Calculated properties

BaZnO2 (Cmcm) by DD-r2SCANH -> calculated energy gap 4.90 eV
tetragonal Pt2Ta (I4/mmm) by LDA -> calculated energy gap 0.00 eV
(110) tetragonal In2MgSr3 surface (P4/mmm), d_slab = 8.6 Å by HSE06 -> calculated energy gap 0.00 eV
(001) rock-salt SrS surface (Fm-3m), d_slab = 12.0 Å by HSE06 -> calculated energy gap 3.55 eV [measured: bulk SrS (Fm-3m): band gap 4.1 eV]
(11-20) rhombohedral HfCaN2 surface (R-3m), d_slab = 11.4 Å by HSE12s -> calculated energy gap 1.68 eV
monoclinic Ag2Cd2Pt (Cm) by HSE06 -> calculated energy gap 0.00 eV
monoclinic ordered Mg0.5Zn0.25Hg0.25Se (Cm) by PBEsol -> calculated energy gap 0.98 eV
Pt4La4Sr, (100) thin film, thickness t ≈ 10 Å (ordered-cell indices), Sc substitution at the outermost La sites by HSE06 -> calculated energy gap 0.00 eV
tetragonal Sn6Fe4Y (I-42m) by PBEsol -> calculated energy gap 0.00 eV
monoclinic TaSnTiS6 (Cm) by BEEF-vdW -> calculated energy gap 0.00 eV
NbPdSi (Pnma), (110) surface, 6.5 Å film by r2SCAN -> calculated energy gap 0.00 eV
tetragonal Cr2GdSi2 (I4/mmm) by r2SCAN -> calculated energy gap 0.00 eV
(110) tetragonal SnTa8 surface (I4/mmm), d_slab = 13.9 Å by LDA -> calculated energy gap 0.00 eV
Hf4C3N, (110) film, about 11 Å thick ({100} on the underlying cubic axes) by PBEsol -> calculated energy gap 0.00 eV
monoclinic Pb6SSe5 (C2/m) by HSE06 -> calculated energy gap 0.81 eV
tetragonal BiAlSr2O6 (I4/m) by HSE06 -> calculated energy gap 2.48 eV
tetragonal PtNb8 (I4/mmm) by HSE06 -> calculated energy gap 0.00 eV
(001) orthorhombic ordered TiTa0.5Nb0.5O4 surface (Immm), d_slab = 10.1 Å by HSE06 -> calculated energy gap 0.00 eV
orthorhombic Hf5C4N (Immm) by HSE06 -> calculated energy gap 0.00 eV
tetragonal AgNiLaSi2 (P4/nmm) by vdW-DF3-opt1 -> calculated energy gap 0.00 eV
LaZnAsN (R3m), (11-20) surface, 7.9 Å film by r2SCAN+SOC -> calculated energy gap 0.00 eV
NiPd3Fe2, (100) thin film, ~12 Å thick ({112} of the parent tetragonal lattice) by HSE06 -> calculated energy gap 0.00 eV
MgHfBi, (100) film, about 11 Å thick ({110} on the underlying tetragonal axes), with Cd for the outermost Mg by HISS -> calculated energy gap 0.00 eV
(11-20) hexagonal Ga2Au2HfBa surface (P-6m2), d_slab = 6.7 Å by r2SCAN -> calculated energy gap 0.00 eV
(110) tetragonal AlWNbTi surface (P4mm), d_slab = 9.2 Å by r2SCAN -> calculated energy gap 0.00 eV
Sr2MgAu (P4/mmm) by TASK -> calculated energy gap 0.00 eV
ThNiPb (F-43m) by HSEsol+SOC (remark: doubtful: the gap is so narrow that the bands may be crossed or inverted) -> calculated energy gap 0.04 eV
monoclinic Bi2Te2Se (C2/m) by HSEsol -> calculated energy gap 0.64 eV [measured: Bi2Te2Se (R-3m): band gap 0.3 eV]
(100) tetragonal IrCuLaGe2 surface (I-4m2), d_slab = 4.2 Å by HSE06 -> calculated energy gap 0.00 eV
TiPd2Sn, (100) film, about 8 Å thick ({110} on the underlying tetragonal axes), with Pt for the outermost Pd by HSE06 -> calculated energy gap 0.00 eV
(100) tetragonal NiPdSrSb2 surface (P4/nmm), d_slab = 9.0 Å by PBEsol -> calculated energy gap 0.00 eV
(10-10) hexagonal GaCuMn surface (P-62m), d_slab = 14.1 Å by HSE06 -> calculated energy gap 0.00 eV